Simulation summary

Compound; Symmetry; Functional; Result; observed
A15 Ti3Au; -; HSEsol; lattice constant a 5.038 Å; a = 5.089 Å (A15)
orthorhombic lithium perchlorate (LiClO4); Pnma, #62; GGA-PBEsol; "lattice constant a 8.656 Å; lattice constant b 6.854 Å; lattice constant c 4.863 Å"; a = 8.657, b = 6.913, c = 4.832 Å (diffraction, on the paper's own axes)
chalcopyrite copper gallium disulfide; -; vdW-DF3-opt2; "lattice constant a 5.336 Å; lattice constant c 10.566 Å"; a = 5.36, c = 10.49 Å (tetragonal)
orthorhombic strontium plumbate; Pnma, #62; HSEsol; "lattice constant a 5.930 Å; lattice constant b 8.244 Å; lattice constant c 5.799 Å"; a = 5.964, b = 8.32, c = 5.86 Å (diffraction, on the paper's own axes)
rutile-type manganese difluoride; -; rev-vdW-DF2; "lattice constant a 4.888 Å; lattice constant c 3.307 Å"; a = 4.87, c = 3.31 Å (tetragonal)
CaSnO3; Pnma; LAK; "lattice constant a 5.726 Å; lattice constant b 7.954 Å; lattice constant c 5.553 Å"; a = 3.92 Å (perovskite, on the paper's own axes)
SiP2O7; Pa-3; revPBE+D3; lattice constant a 7.680 Å; a = 7.475 Å (cubic)
Ba2CoWO6; Fm-3m; revPBE+D3; lattice constant a 8.110 Å; a = 8.103 Å (diffraction)
A15 Mo3Ga; Pm-3n; GGA-PBEsol; lattice constant a 4.911 Å; a = 4.943 Å (β-W type)
In4(P2S6)3; P21/c; PBE0; "lattice constant a 7.605 Å; lattice constant b 10.593 Å; lattice constant c 18.379 Å; cell angle β 105.82 degrees"; -
tetragonal Li2PbGeS4; I-42m, #121; optB86b-vdW; "lattice constant a 6.526 Å; lattice constant c 7.796 Å"; a = 6.522, c = 7.76 Å
tetragonal Heusler Rh2FeSn; -; PBE+D3; "lattice constant a 4.100 Å; lattice constant c 7.028 Å"; a = 4.15, c = 6.912 Å (tetragonally distorted Heusler, 293 K)